At the PBEsol level, YEuN2 (P-6m2) (pressurized to 5 GPa) shows a density of states at the Fermi level of 0.947 states/eV per atom, a mean Fermi velocity of 1.349 10⁵ m/s, a spin polarisation near the Fermi level of 100 % and a largest spin moment on one atom of 5.984 μB.

At the PBEsol level, GaB3As4 (Pmm2) shows a bulk modulus of 116 GPa.

According to PBE, LaCoO2Se (Pmm2) has a calculated band gap of 0.00 eV.

According to PBE, niobium mononitride (P6_3mc) has a density of states within about 0.2 eV of the Fermi level of 0.296 states/eV per atom and a mean Fermi velocity of 3.190 10⁵ m/s.

At the HSE06@PBE level, ordered Sn0.5Si0.5O2 (P-6m2) shows a calculated smallest direct gap of 4.771 eV.

According to r2SCAN, Co6MgP4 (P-6m2) (remark: doubtful: it includes the strain energy of another functional's geometry) has a formation energy of -0.56 eV/atom.

According to PBEsol, Cd3BeS3Se (R3m) (+4.5% shear strain between [1-100] and [11-20]) has a calculated band gap of 1.38 eV.

At the PBEsol level, SnGe2N4 (R3m) (+1.2% shear strain between [1-100] and [11-20]) shows an electron effective mass of 0.15 m_e.

According to PET-MAD-S 1.6 (machine-learned potential), MoSiC2 (P3m1) has a formation energy of 0.14 eV/atom.

According to AM05, NaSb (P4/mmm) (lattice fixed to that of NaBi) has a density of states within about 0.2 eV of the Fermi level of 0.434 states/eV per atom and a mean Fermi velocity of 9.247 10⁵ m/s.

When Ag2Y (I4/mmm) is measured, a = 3.701, c = 9.201 Å (MoSi2 type). According to PBE, Ag2Y (I4/mmm) has a lattice constant a of 3.750 Å, a lattice constant c of 9.262 Å, a density of 7.766 g/cm³, a mean distance to the nearest neighbour of 3.046 Å, a shortest distance from Y to its first shell of neighbours of 3.059 Å and a longest distance from Y to its first shell of neighbours of 3.083 Å.

Measurements on GeTe (Fm-3m) at ambient pressure find a volume of 27.27 Å³/atom (diffraction). At the PBEsol level, alpha-germanium monotelluride (pressurized to 2 GPa) shows a volume of 26.0 Å³/atom.

According to RPBE+U, NbHfO4 (R-3m) has a density of states within about 0.2 eV of the Fermi level of 1.024 states/eV per atom.

According to PET-OMat-S (machine-learned potential), rock-salt HfN (Fm-3m) (remark: without LO-TO splitting) has a highest zone-center phonon of 475 cm-1.

At the AM05 level, ZnIn2 (I4/mcm) (+2.4% uniaxial strain along [001]) shows a density of states within about 0.2 eV of the Fermi level of 0.359 states/eV per atom.

Experimentally, Sr2ZnMoO6 (I4/m) has a band gap of 2.7 eV (powder, diffuse reflectance). At the PBEsol level, Sr2ZnMoO6 (Fm-3m) shows a calculated band gap of 2.02 eV.